1. orthorhombic ordered GaP₀.₇₅Sb₀.₂₅ (space group Amm2), arsenic at the antimony position (AsSb), 1 in every 4 substituted: LDA theoretical width of the largest electronic gap close to EF 0.295 eV, theoretical ε(lowest unoccupied) − ε(highest occupied) 0.295 eV
2. orthorhombic ordered Cs₀.₅Na₀.₅C (space group Pbcm), neutral sodium-site vacancy (VNa), 32 atoms per supercell: r²SCAN theoretical width of the largest electronic gap close to EF 3.677 eV, theoretical ε(lowest unoccupied) − ε(highest occupied) 0.000 eV
3. orthorhombic ordered Ga₀.₄Al₀.₆P₀.₆Sb₀.₄ (space group Imm2), neutral gallium antisite on the phosphorus site (GaP) (next to 4 Al), 30 atoms per supercell: r²SCAN (remark: doubtful) theoretical width of the largest electronic gap close to EF 0.571 eV
4. Zn2BiVO6 (space group P-1), As substituting for O (site 1 of 6), 1 in 24: DSH theoretical width of the largest electronic gap close to EF 2.144 eV, theoretical ε(lowest unoccupied) − ε(highest occupied) 2.144 eV, total magnetic moment per cell 1 μ_B, maximum atom-resolved spin moment 0.391 μ_B [observed: undoped Zn2BiVO6 (P-1): band gap 2.4 eV (powder, diffuse reflectance)]
5. monoclinic ordered In₀.₅Ga₀.₅Se₀.₈₇₅Te₀.₁₂₅ (space group Pm): DD-r²SCANH theoretical width of the largest electronic gap close to EF 1.559 eV, theoretical ε(lowest unoccupied) − ε(highest occupied) 1.559 eV
6. InGa2P2Sb (space group Cm): GGA-PBEsol theoretical width of the largest electronic gap close to EF 0.392 eV, theoretical ε(lowest unoccupied) − ε(highest occupied) 0.392 eV
7. orthorhombic ordered CdSe₀.₅Te₀.₅ (space group Pmm2), neutral cadmium-site vacancy (VCd) (site 3 of 6), 24 atoms per supercell: r²SCAN (remark: doubtful: the cell, or its vacuum, may be too small for this result) theoretical width of the largest electronic gap close to EF 1.216 eV, theoretical ε(lowest unoccupied) − ε(highest occupied) 1.216 eV
8. rhombohedral ordered Mg₀.₂₅Hg₀.₅Zn₀.₂₅Te (space group R3m), neutral mercury-site vacancy (VHg) (site 2 of 2), 32 atoms per supercell: HSE theoretical width of the largest electronic gap close to EF 1.006 eV, theoretical ε(lowest unoccupied) − ε(highest occupied) 0.000 eV